First-principles data

Compound  Symmetry  System  Theory  Remark  Result  measured
ZnS  P3m1, trigonal  -  DFT-r2SCAN  without LO-TO splitting  highest-frequency Γ mode without LO–TO splitting 342 cm^-1  ZnS (F-43m): highest zone-centre phonon = 277 cm⁻¹ (Raman scattering at room temperature)
MgHgTe2  P3m1  -  MN15-L  -  effective mass of electrons 0.06 m0  -
CoCu$_2$In$_2$  P3m1, trigonal  at 16 GPa  DFT-r2SCAN  doubtful  volume 14.6 Å³ per atom  -
SrMg$_2$H$_6$  P-31m, trigonal  (11-20)-plane biaxial strain: -2.25%  optPBE-vdW  -  volume 12.8 Å³ per atom  -
Ge$_2$In$_2$STe$_4$  P-3m1, trigonal  in the unit cell of Sn$_2$In$_2$STe$_4$  DFT (LDA)  without LO-TO splitting  highest-frequency Γ mode without LO–TO splitting 182 cm^-1  -
Sr$_4$N$_2$HI  R-3m, rhombohedral  -  PBE0+SOC  -  calculated minimum direct energy gap 3.615 eV; Voigt–Reuss–Hill shear modulus 28.82 GPa; isotropic Young's modulus in the Voigt–Reuss–Hill (VRH) scheme 70.95 GPa; c$_{11}$ 97.89 GPa; c$_{12}$ 29.43 GPa; c$_{13}$ 19.64 GPa  -
wurtzite CdS  -  ε_[0001] = +1%, uniaxial  DFT-PBEsol  -  volume 24.8 Å³ per atom  unstrained CdS (P63mc): volume = 25.12 Å³/atom (diffraction)
AgIO$_3$  R3m, rhombohedral  -  vdW-DF3-opt2  doubtful: the cell is unstable against strain in DFT  c$_{11}$ 24.89 GPa; c$_{12}$ 50.39 GPa; c$_{13}$ 14.93 GPa; c$_{33}$ 41.62 GPa; c$_{44}$ -6.34 GPa  -
MgZrZn6  P4/mmm  -  DFT-PBEsol  without LO-TO splitting  highest-frequency Γ mode without LO–TO splitting 260 cm^-1  -
LaAgSi  I41md  +2.4% biaxial strain in the (001) plane, other dimensions held  PET-MAD-S 1.6 (machine-learned potential)  -  elastic strain energy 12.88 meV atom⁻¹; average in-plane normal stress (+ tensile, − compressive) 3.462 GPa  -
PbSnS$_2$  C2/m, monoclinic  -  DFT-HSE06  -  heat of formation -0.46 eV/atom  -
Pb$_2$CdSSe$_2$  P-3m1, trigonal  -  DFT (LDA)  -  reciprocal of the direction-averaged inverse hole effective mass 0.226 m0  -
Mg3CdSSeTe2  No. 8  -  HSEsol  -  calculated minimum direct energy gap 2.272 eV  -
ZrAgIn  Cmcm  -  HISS  -  volume 20.5 Å³ per atom  -
CsRbHgGeSe$_4$  I-4, tetragonal  -  DFT-PBEsol  doubtful  ε$_∞$ (isotropic average) 6.490; long-wavelength index of refraction (isotropic average) 2.548  -
Sr2CdO3  Imm2  -  DFT-PBEsol  -  volume 15.5 Å³ per atom  -
Hf2IrCo3  R-3m  -  DFT-PBEsol  doubtful: it relaxed to a cell whose proportions differ from the given one's by over 8%  polycrystalline transverse sound velocity 2.777 km/s; Debye temperature derived from elastic moduli 384.5 K  -
zinc blende Si$_{0.5}$Ge$_{0.5}$  F-43m, cubic  -  rSCAN  -  volume 21.4 Å³ per atom  -
ordered Sn$_{0.875}$Ge$_{0.125}$  Cm, monoclinic  -  PET-MAD-S 1.6 (machine-learned potential)  -  heat of formation 0.04 eV/atom  -
TiCr2Mn  F-43m  -  MACE-MPA-0 (machine-learned potential)  -  heat of formation -0.09 eV/atom  -
WSSe  P-3m1, trigonal  (0001)-plane biaxial strain: -1.6%  GFN1-xTB (tight binding)  -  volume 17.5 Å³ per atom  -
In7N3As3Sb  Imm2  -  DFT-HSE06  -  calculated bandgap 0.00 eV  -
V$_5$Pd  Cmmm, orthorhombic  at 3 GPa  MACE-MPA-0 (machine-learned potential)  without LO-TO splitting  highest-frequency Γ mode without LO–TO splitting 256 cm^-1  -
Ta$_2$W$_2$Ir  I4/mmm, tetragonal  -  HISS  -  calculated bandgap 0.00 eV  -
BaCaLi$_2$P$_2$  P-3m1, trigonal  -  DFT-HSE06  -  calculated bandgap 1.39 eV  -
CoNiCu  Imm2, orthorhombic  -  DFT-HSE06  doubtful: it relaxed to a cell whose proportions differ from the given one's by over 8%  near-Fermi-level density of states (DOS, window half-width ≈ 0.2 eV) 0.321 states/eV per atom; DOS spin polarization near E$_F$ -32.92 %; maximum site-projected spin moment 2.259 μB  -
HgZnSSe  R3m, rhombohedral  -1.5% biaxial strain in (0001), no Poisson relaxation  DFT-r2SCAN  -  minimum optical phonon frequency ω$_{min}$ at the Γ point (imaginary modes negative) 15.40 cm^-1  -
Ca$_6$MgCd$_3$Ga$_2$  I4mm, tetragonal  -  DFT-HSE06  -  near-Fermi-level density of states (DOS, window half-width ≈ 0.4 eV) 0.519 states/eV per atom  -
La$_2$B$_2$O$_4$SeS  Cm, monoclinic  -  DFT-PBEsol  -  effective mass of electrons 3.21 m0  -
Mg$_2$AgInS$_4$  Cm, monoclinic  -  DFT-PBEsol  -  volume 23.1 Å³ per atom  -
Sr$_2$CdTeO$_6$  Fm-3m, cubic  -  DFT-HSE06  -  heat of formation -1.98 eV/atom  -
Li$_2$CdTi$_6$C$_3$  Cm, monoclinic  -  DFT-r2SCAN  -  calculated bandgap 0.00 eV  -